Computed values

## InGa3Se4 (P3m1), -1% biaxial strain in the (0001) plane
PBE+D3(BJ) results
atomic volume: 25.2 Å³/atom

## HfSiS (P4/nmm), +2% biaxial strain in the (001) plane
AM05 results
atomic volume: 16.5 Å³/atom
observed: unstrained HfSiS (P4/nmm): volume 16.52 Å³/atom (diffraction)

## C54 TiSi2 (Fddd), -1.5% uniaxial strain along [001]
PBE results
atomic volume: 14.0 Å³/atom
observed: unstrained TiSi2 (Fddd): volume 14.14 Å³/atom (diffraction)

## SiCO4 (C2)
SevenNet-0 (machine-learned potential) results
atomic volume: 11.1 Å³/atom

## alpha-quartz SiO2, -1% biaxial strain in the (0001) plane
non-SCC DFTB (tight binding) results
atomic volume: 12.1 Å³/atom
observed: unstrained SiO2 (P3221): volume 12.58 Å³/atom (298 K, diffraction)

## face-centered cubic Ti, -0.8% uniaxial strain along [110]
PBEsol results
atomic volume: 16.6 Å³/atom
observed: unstrained Ti (P63/mmc): volume 17.64 Å³/atom (diffraction)

## CoNiCu (P3m1), -0.8% uniaxial strain along [11-20]
PBE results
atomic volume: 11.2 Å³/atom

## Ga5P2As2Sb (Cm)
PET-OMAD-S+D3(BJ) (machine-learned potential) results
atomic volume: 21.9 Å³/atom

## t-HfO2, -0.75% biaxial strain in the (001) plane
SevenNet-0+D3(BJ) (machine-learned potential) results
atomic volume: 10.9 Å³/atom
observed: unstrained HfO2 (P21/c): volume 11.53 Å³/atom (diffraction)

## Al2PAs (R3m), -1.2% biaxial strain in the (0001) plane
GFN1-xTB (tight binding) results
atomic volume: 21.1 Å³/atom

## Mg2MoN2F (P-6m2)
PET-MAD-S 1.6 (machine-learned potential) results
atomic volume: 11.2 Å³/atom

## VWO5 (Pmn21), no spin
PBE results
atomic volume: 13.1 Å³/atom

## VSi5C6 (P-4m2)
PET-OMAD-S (machine-learned potential) results
atomic volume: 10.5 Å³/atom

## BaPtP (P213)
r²SCAN results
atomic volume: 23.6 Å³/atom

## RuIr (P4/mmm)
revPBE results
atomic volume: 14.2 Å³/atom

## cubic BP, +2.25% biaxial strain in the (001) plane
GFN1-xTB (tight binding) results
atomic volume: 12.3 Å³/atom
observed: unstrained BP (F-43m): volume 11.68 Å³/atom (diffraction)

## MgZnO2 (P4/mmm), +1% uniaxial strain along [100]
LDA results
atomic volume: 9.3 Å³/atom

## Zn2Cd3Sn3O8 (C2)
PBEsol results
atomic volume: 14.9 Å³/atom

## NaBaZrBiO6 (I-4m2)
PBE results
atomic volume: 14.8 Å³/atom

## Fe3Co2 (Fmmm), -2% biaxial strain in the (100) plane
MACE-MPA-0 (machine-learned potential) results
atomic volume: 11.5 Å³/atom

## GeSi3 (P3m1), -1% biaxial strain in the (10-10) plane
PBE results
atomic volume: 20.9 Å³/atom

## AuAlO3 (C2/c)
PBEsol results
atomic volume: 11.3 Å³/atom

## TiNiSi4 (R-3m)
SevenNet-0 (machine-learned potential) results
atomic volume: 15.0 Å³/atom

## Nb4C3N (Fmm2)
r²SCAN results
atomic volume: 11.4 Å³/atom